Simulation summary

Formula & Symmetry & System & Functional & Remark & Result & experiment \\
\hline
β-tin Si & I41/amd & +4.5% uniaxial strain along [110] & PBEsol & - & mean lateral strain ε$_{lat}$ -1.385 % & - \\
Pt3Ni3Sn2 & P-4m2 & -0.8% uniaxial strain along [110] & vdW-DF-cx & doubtful & electronic DOS in a window of about ±0.2 eV centered on the Fermi energy 0.397 states/eV per atom & - \\
tetragonal HfZrN$_{2}$ & P4/mmm, tetragonal & under biaxial strain of -3% in the (001) plane & PET-MAD-S 1.6 (machine-learned potential) & - & strain energy E$_{s}$ 41.70 meV per atom; ⟨σ$_{∥}$⟩ (tension positive) -20.29 GPa & - \\
orthorhombic AgCu$_{3}$O$_{2}$ & Cmce, orthorhombic & under biaxial strain of +2% in the (001) plane & LDA & - & average volume per atom 13.2 Å^3/atom & - \\
GeSiO4 & Cmmm & +3% shear strain between [010] and [100] & LDA & - & strain energy E$_{s}$ 1.938 meV per atom; tangential stress 2.461 GPa & - \\
NiMn & Amm2 & at 15 GPa & SevenNet-l3i5 (machine-learned potential) & - & average volume per atom 10.2 Å^3/atom & NiMn (P4/mmm) at ambient pressure: volume 11.89 Å³/atom (diffraction) \\
trigonal Cd$_{6}$S$_{3}$Se$_{2}$Te & P3m1, trigonal & under biaxial strain of -1.5% in the (0001) plane & SevenNet-l3i5 (machine-learned potential) & - & strain energy E$_{s}$ 3.115 meV per atom; ⟨σ$_{∥}$⟩ (tension positive) -1.157 GPa & - \\
trigonal VSn$_{2}$S$_{3}$Se$_{3}$ & P3m1, trigonal & - & LDA & - & electronic DOS in a window of about ±0.2 eV centered on the Fermi energy 0.272 states/eV per atom; spin polarisation of the electronic states near the Fermi level 68.58 %; highest spin magnetic moment among all atomic sites 1.438 Bohr magnetons & - \\
rhombohedral TaAl & R-3m, rhombohedral & - & revPBE & - & calculated energy gap 0.00 eV & TaAl (phase not stated): band gap 0 eV (metallic, no gap) \\
trigonal MgZnO$_{2}$ & P3m1, trigonal & - & GW (G0W0@PBE) & - & calculated energy gap 3.56 eV & MgZnO2 (alloy, P63mc): band gap 4.5 eV (film) \\
HfNbIr2O8 & C2/m & -1% uniaxial strain along [001] & SevenNet-0 (machine-learned potential) & - & strain energy E$_{s}$ 0.246 meV per atom; uniaxial stress σ (positive in tension) -0.669 GPa & - \\
beta-ditantalum nitride & - & - & PW91 & - & electronic DOS in a window of about ±0.2 eV centered on the Fermi energy 0.348 states/eV per atom & - \\
tetragonal Zn$_{2}$SSe & P-4m2, tetragonal & - & HSE06 & - & calculated direct band gap 2.305 eV & - \\
trigonal CrMnTe$_{2}$ & P-3m1, trigonal & - & PBE & - & electronic DOS in a window of about ±0.2 eV centered on the Fermi energy 0.617 states/eV per atom; average band velocity magnitude at E$_{F}$ 3.623 10⁵ m/s; spin polarisation of the electronic states near the Fermi level 10.93 %; highest spin magnetic moment among all atomic sites 3.816 Bohr magnetons; relative total energy (Pmma phase taken as zero) 1.42 meV per atom & - \\
In3AlGa2P6 & P31m & +2% biaxial strain in the (0001) plane & PBEsol & - & average electron effective mass 0.14 m_0 & - \\
WS2 & P63/mmc & +0.8% biaxial strain in the (0001) plane & GW (G0W0@LDA) & - & calculated energy gap 1.35 eV & unstrained WS2 (P63/mmc): band gap 1.3 eV (approximate) \\
tetragonal GeSi$_{4}$C$_{5}$ & I-4m2, tetragonal & - & LDA & doubtful & average electron effective mass 0.30 m_0 & - \\
Sc2InN3 & P-3m1 & - & LDA & - & calculated energy gap 0.92 eV & - \\
cubic perovskite SrVO$_{3}$ & - & non-spin-polarized & PBEsol & doubtful: it includes the strain energy of another functional's geometry & total energy referenced to the ferromagnetically initialised calculation 4.90 meV per V atom & - \\
YbTe & Fm-3m & - & MS2 & - & average volume per atom 30.6 Å^3/atom & volume 32.25 Å³/atom (diffraction) \\
Pb3HfNb2O9 & Cmmm & +2% biaxial strain in the (100) plane, other dimensions held & WC & - & calculated energy gap 0.00 eV & - \\
LiInSnSb2 & P-4m2 & - & PBE & - & formation energy per atom -0.05 eV/atom & - \\
tetragonal SrVSb$_{2}$ & I4/mmm, tetragonal & ε$_{biax}$ = +1% in the (110) plane, all other strains zero & PBEsol & - & average nearest-neighbour interatomic distance 2.932 Å; minimum distance from Sb to its nearest neighbors 2.723 Å; maximum first-shell bond length around antimony 2.991 Å & - \\
trigonal selenium & P3$_{2}$21, trigonal & ε$_{biax}$ = +2.4% in the (0001) plane, all other strains zero & PBE+D3(BJ) & - & minimum optical phonon frequency ω$_{min}$ at the Γ point (imaginary modes negative) 115.9 cm⁻¹ & - \\
cubic WRuSi & F-43m, cubic & - & PBEsol & - & incompressibility 243 GPa & - \\
trigonal In$_{3}$P$_{2}$As & P3m1, trigonal & under biaxial strain of -0.75% in the (0001) plane & GFN1-xTB (tight binding) & - & strain energy E$_{s}$ 1.007 meV per atom; ⟨σ$_{∥}$⟩ (tension positive) -0.803 GPa & - \\
rhombohedral Al$_{2}$InGaO$_{6}$ & R3, rhombohedral & under biaxial strain of -1% in the (0001) plane & PBE & - & lattice strain Δd/d$_{0}$ of the (0001) planes 0.643 % & - \\
cubic SiGe$_{7}$ & P-43m, cubic & under biaxial strain of +0.8% in the (111) plane & GFN1-xTB (tight binding) & - & minimum optical phonon frequency ω$_{min}$ at the Γ point (imaginary modes negative) 61.54 cm⁻¹ & - \\
monoclinic tantalum diarsenide & C2/m, monoclinic & - & PBEsol & doubtful: it includes the strain energy of another functional's geometry & formation energy per atom -0.49 eV/atom & - \\
tetragonal Sr$_{3}$Ti$_{3}$In$_{2}$C$_{2}$ & P-4m2, tetragonal & in the unit cell of Sr$_{3}$Hf$_{3}$In$_{2}$C$_{2}$ & r2SCAN & - & calculated energy gap 0.00 eV & - \\
orthorhombic MnNiGe & Pnma & +2.4% uniaxial strain along [010] & PBE & - & maximum first-shell bond length around manganese 3.208 Å & - \\
monoclinic AlAg & C2/m, monoclinic & - & optB88-vdW & - & electronic DOS in a window of about ±0.2 eV centered on the Fermi energy 0.372 states/eV per atom; average band velocity magnitude at E$_{F}$ 9.550 10⁵ m/s & - \\